When Sr4RhAg3 in #166 is calculated with PET-OMat-S (machine-learned potential), the enthalpy of formation is -0.25 eV per atom.

Experimentally, RbMnP (P4/nmm) has an ordered moment of 3.87 μB (powder, for Mn, 12.5 K, neutron diffraction). We ran HSE06 hybrid DFT on RbMnP in #129 (remark: doubtful: the result may owe much to the strain of another method's geometry) and found that its N(E) within ~0.2 eV of E_F is 0.257 states/eV per atom and its largest local spin magnetic moment μ_spin is 3.882 μ_B.

We ran TM on Au5Al3 in Cmmm (on the lattice of Pt5Al3) and found that its N(E) within ~0.2 eV of E_F is 0.242 states/eV per atom.

We ran r2SCANh on PbZn3Se3Te in Pmm2 (on the lattice of PbCd3Se3Te) and found that its theoretical smallest direct gap is 2.209 eV.

When MnAlGe in #107 is calculated with SevenNet-0 (machine-learned potential), the enthalpy of formation is -0.20 eV per atom.

Measurements on unstrained ZrNi2Si2 (I4/mmm) find a volume of 13.61 Å³/atom (diffraction). We ran MACE-MPA-0 (machine-learned potential) on ZrNi2Si2 in #139 (+1% biaxial strain parallel to (100)) and found that its cell volume per atom is 13.9 Å3/atom.

We ran MACE-MPA-0 (machine-learned potential) on WTi3O8 in #71 (+2.4% biaxial strain parallel to (001), zero out-of-plane strain) and found that its E_strain is 18.45 meV per atom and its mean in-plane stress (negative in compression) is 10.40 GPa.

When IrNi3Ge2Si2 in #6 (-1.2% strain applied along the [001] axis) is calculated with PET-OMat-S (machine-learned potential), the E_strain is 0.724 meV per atom and the σ_uniaxial (tensile > 0) is -1.405 GPa.